| compound | symmetry | system | theory | plasma energy of the free electrons [eV] | experimental value |
|---|---|---|---|---|---|
| CsI₃Br | #187 | - | r2SCAN+rVV10, from the optical spectrum | 4.63 | - |
| ReTcP | Pnma | - | r2SCAN, from the optical spectrum | 4.12 | - |
| 2H-tantalum ditelluride | #194 | - | r2SCAN+rVV10, from the optical spectrum | 2.25 | TaTe2 (C2/m): plasma energy 2.83 eV (in the basal plane, 300 K, ab-plane reflectance) |
| Li₂NiN | #191 | - | r2SCAN+rVV10, from the optical spectrum | 4.97 | - |
| BaCu8As4 | I4/m | - | r2SCAN, from the optical spectrum | 3.29 | - |
| BaPd₂P₄ | #139 | - | r2SCAN, from the optical spectrum | 2.92 | - |
| RbZr₃C₂O₂ | #156 | wavelength: 633, thickness: 10 | PBEsol, from the optical spectrum | 3.68 | - |
| FeB-type YPt | Pnma | - | r2SCAN, from the optical spectrum | 3.87 | - |
| CaPb₂Sn | #123 | - | r2SCAN, from the optical spectrum | 4.62 | - |
| rocksalt yttrium monotelluride | - | - | r2SCAN+rVV10, from the optical spectrum | 5.89 | - |
| yttrium barium copper oxide | #47 | wavelength: 633, thickness: 10 | PBEsol, from the optical spectrum | 3.19 | plasma energy 3.1 eV (300 K, optical reflectance and EELS) |
| Y2HS2 | P4/nmm | - | r2SCAN+rVV10, from the optical spectrum | 3.53 | - |
| Rb₂TlPo₆ | #139 | - | r2SCAN+rVV10, from the optical spectrum | 6.66 | - |
| RbPt₂B₂ | #139 | - | r2SCAN, from the optical spectrum | 4.98 | - |
| Ca₂In | #62 | - | r2SCAN+rVV10, from the optical spectrum | 1.98 | - |
| AgBrCl | #2 | wavelength: 633, thickness: 10 | r2SCAN, from the optical spectrum | 3.34 | - |
| LiCd₃ | #139 | wavelength: 300, thickness: 10 | PBEsol, from the optical spectrum | 7.87 | - |
| SrAgO2 | P4/mmm | - | r2SCAN, from the optical spectrum | 4.55 | - |
| BaCuAg | P-6m2 | wavelength: 633, thickness: 10 | r2SCAN, from the optical spectrum | 4.10 | - |
| SrCu₂Si | #166 | - | r2SCAN, from the optical spectrum | 5.12 | - |
| LiZnGa | #44 | wavelength: 300, thickness: 10 | PBEsol, from the optical spectrum | 6.35 | - |
| rocksalt scandium antimonide | - | wavelength: 633, thickness: 10 | r2SCAN+rVV10, from the optical spectrum | 2.72 | - |
| CaPt₂Ga₂ | #139 | wavelength: 633, thickness: 10 | PBEsol, from the optical spectrum | 6.10 | - |
| Ca₂Hg | #62 | - | r2SCAN+rVV10, from the optical spectrum | 2.90 | - |
| MgPt | Pm-3m | - | r2SCAN, from the optical spectrum | 7.61 | - |
| Cs₃Te₂Cl₂ | #139 | - | r2SCAN+rVV10, from the optical spectrum | 4.47 | - |
| cobalt distannide | #225 | - | r2SCAN, from the optical spectrum | 5.32 | - |
| K2TlTe6 | Imm2 | - | r2SCAN+rVV10, from the optical spectrum | 3.96 | - |
| MgAgZn | #74 | wavelength: 350, thickness: 10 | PBEsol, from the optical spectrum | 6.50 | - |
| HfAlB₄ | #191 | - | r2SCAN, from the optical spectrum | 5.68 | - |
| PbZrCl₂ | #164 | - | r2SCAN+rVV10, from the optical spectrum | 3.67 | - |
| nickel ditelluride | #205 | wavelength: 250, thickness: 10 | PBEsol, from the optical spectrum | 3.06 | - |